First-principles data

[r2SCAN+D3(BJ)] Na2O in Fm-3m, #225, Mg_Na center, 1 in 32: theoretical widest gap near the Fermi level = 2.525 eV, theoretical gap between filled and empty levels = 0.000 eV
[DFT-PBEsol] thortveitite-type Sc2Si2O7(1 1 0), 10.1 Å film: mean distance to the nearest neighbour = 1.709 Å, distance between the film's outermost nuclei = 9.240 Å, shortest distance between two atoms = 1.616 Å
[PET-OMat-S (machine-learned potential)] zincblende GaN(1 1 0), 6.4 Å film: surface energy = 1.7 J/m2
[DFT (LDA)] Fe4C in Pm-3m, #221, O_C center, 25% O (remark: doubtful): density of states within about 0.4 eV of the Fermi level = 1.307 states/eV per atom, spin polarisation near the Fermi level = 20.60 %, net spin moment of the cell = 22.84 μB
[DFT (LDA)] MnSnH3 in Cmcm, sheet, 2 layers (remark: doubtful): work function = 4.4 eV
[PBE0@PBE] wurtzite AlN in P63mc, (10-10) surface, 8.1 Å film: ionization energy = 6.9 eV; vs experiment: AlN (P63mc): ionisation energy 9.5 eV (air-exposed epitaxial film, unchanged after sputter and anneal, synchrotron ARUPS)
[PBE+D3(BJ)] GaIn2As2Sb in P3m1, #156, neutral V_Sb center, 24-atom cell: density of states within about 0.4 eV of the Fermi level = 0.186 states/eV per atom
[DFT (LDA)] Sn8PdPt(1 0 0) in C222, #21, 13.1 Å film: work function = 4.4 eV
[DFT-PBEsol] In2PAs in Pmn21: theoretical gap between filled and empty levels = 0.083 eV
[DFT-PBEsol] InLiCs2Cl6 in P4/mmm, #123: volume = 28 Å³/atom; vs experiment: InLiCs2Cl6 (R-3m): volume 28.02 Å³/atom (diffraction)
[DFT-r2SCAN] hcp Ni in P63/mmc, #194, Cu_Ni center, 2.78% Cu: density of states within about 0.4 eV of the Fermi level = 1.433 states/eV per atom, spin polarisation near the Fermi level = -78.50 %, net spin moment of the cell = 23.33 μB, largest spin moment on one atom = 0.762 μB
[DFT-PBE] LuTiO3Cl in C2/m, (100) surface, 14.3 Å film: surface energy = 0.9 J/m2
[DFT-PBEsol] Mo(1 1 1), 8.1 Å film: theoretical band gap = 0.0 eV; vs experiment: bulk Mo (Im-3m): band gap 0 eV (a metal, no gap)
[AM05] ordered In0.6Al0.2Ga0.2P(0 1 0) in Cm, #8, 8.1 Å film: theoretical smallest direct gap = 1.291 eV
[HSE06@PBE] ordered MoS0.5Se1.5 in Cm, #8, atomically thin sheet, 2 layers (remark: doubtful): ionization energy = 4.9 eV
[DFT-PBEsol] tetragonal VLaO4(1 0 0), 3.8 Å film: electron affinity = 3.5 eV
[DFT (LDA)] InScO3 in P63/mmc (remark: doubtful: it includes the strain energy of another functional's geometry): energy of formation = -2.8 eV/atom
[DFT-PBE] CuZnCdScS4 in I-4: energy of mixing from CuZn2ScS4 and CuCd2ScS4 in the I-42m structure = 0.221 meV/atom
[HSE06@PBE] BiSbSeTe2 in R3m, #160, atomically thin sheet, 1 layer (remark: doubtful): ionization energy = 5.3 eV
[DFT-r2SCAN] NbSi3C4 in R3m, neutral C vacancy (site 2 of 4), 32-atom cell, from the pure elements: defect formation energy = 1.0 eV
[DFT-r2SCAN] In in I-43d, (001) surface, 7.3 Å film (remark: doubtful): density of states within about 0.2 eV of the Fermi level = 0.435 states/eV per atom
[DFT-PBE] NbSiAs, (100)-oriented film, about 10 Å thick, with Sn for the outermost As: work function = 4.4 eV
[MACE-MPA-0 (machine-learned potential)] ordered Hf0.75Zr0.25O2 in Amm2, #38, neutral V_O center (site 4 of 6), 24-atom cell, from the pure elements: defect formation energy = 6.0 eV
[DFT-PBEsol] ordered Hf0.5Zr0.5N in P4/mmm, #123, neutral Zr_Hf center, 32-atom cell: density of states within about 0.4 eV of the Fermi level = 0.299 states/eV per atom
[DFT-PBEsol] MoReO6 in P4mm, #99: lattice constant a = 5.333 Å, lattice constant c = 3.797 Å
[PBE+D3(BJ)] BiTeCl in P63mc, #186, atomically thin sheet, 3 layers: theoretical band gap = 0.3 eV; vs experiment: bulk BiTeCl (polar hexagonal layered, P63mc): band gap 0.7 eV (optical spectroscopy)
[DFT-PBEsol] Si2CGe(11-20) in R3m, #160, 5.1 Å film: mean distance to the nearest neighbour = 2.060 Å, distance between the film's outermost nuclei = 4.659 Å, shortest distance between two atoms = 1.792 Å
[DFT-PBEsol] CuNi(1 0 0) in C2/m, #12, 12.1 Å film: mean distance to the nearest neighbour = 2.436 Å, distance between the film's outermost nuclei = 10.19 Å, shortest distance between two atoms = 2.397 Å
[WC] Hf2ZrTa3N6 in P3m1: density of states within about 0.4 eV of the Fermi level = 0.295 states/eV per atom
[DFT-r2SCAN] NiRu(11-20) in R-3m, #166, 9.1 Å film: mean distance to the nearest neighbour = 2.485 Å, distance between the film's outermost nuclei = 7.595 Å, shortest distance between two atoms = 2.444 Å
[PBE+D3(BJ)] ordered Hf0.5Ti0.5SSe in Cm, #8 (remark: doubtful): density of states within about 0.2 eV of the Fermi level = 0.107 states/eV per atom
[DFT-PBEsol] ordered CdSe0.4Te0.6(1 0 0) in I-4m2, #119, 6.7 Å film: electron affinity = 4.0 eV